DFT results

Calculations on tetragonal EuPtGe3 (I4mm, no. 107) with DFT-PBE yield a magnetic moment of 0.0 Bohr magnetons per atom. Experimentally, it has a saturation moment per atom of 1.3 μB (BaNiSn3-type tetragonal, single crystal, in a saturating field, 1.85 K, magnetisation).
With DFT-r2SCAN, we obtain for rhombohedral lithium superoxide (LiO2) (R-3m, no. 166) a heat of formation of -1.0 eV/atom.
With DFT-r2SCAN, we obtain for Li3Nb4O8 (P2/m) a theoretical bandgap of 0.0 eV.
Calculations on tetragonal NaSrAgC4 (I4mm, no. 107) with DFT-r2SCAN yield a ρ of 3.14 g/cm^3, an energy relative to competing phases of 320 meV/atom and a cohesive energy of the solid of 4.95 eV/atom.
With DFT-r2SCAN, we obtain for hexagonal ThAuIn (P-62m, no. 189) a magnetic moment of 0.0 Bohr magnetons per atom.
With DFT-r2SCAN, we obtain for rhombohedral NaCuV2O6 (R3, no. 146) a heat of formation of -2.1 eV/atom.
Calculations on tetragonal TiCrBe2 (P4/mmm, no. 123) (nonmagnetic calculation) with DFT-r2SCAN yield a heat of formation of 0.1 eV/atom.
Calculations on triclinic lithium nickelate (LiNiO2) (P-1, no. 2) with DFT-HSE06 yield an electronic band gap at the HSE06 level of 1.50 eV. Measurements on LiNiO2 (R-3m) find a band gap of 0.4 eV (powder).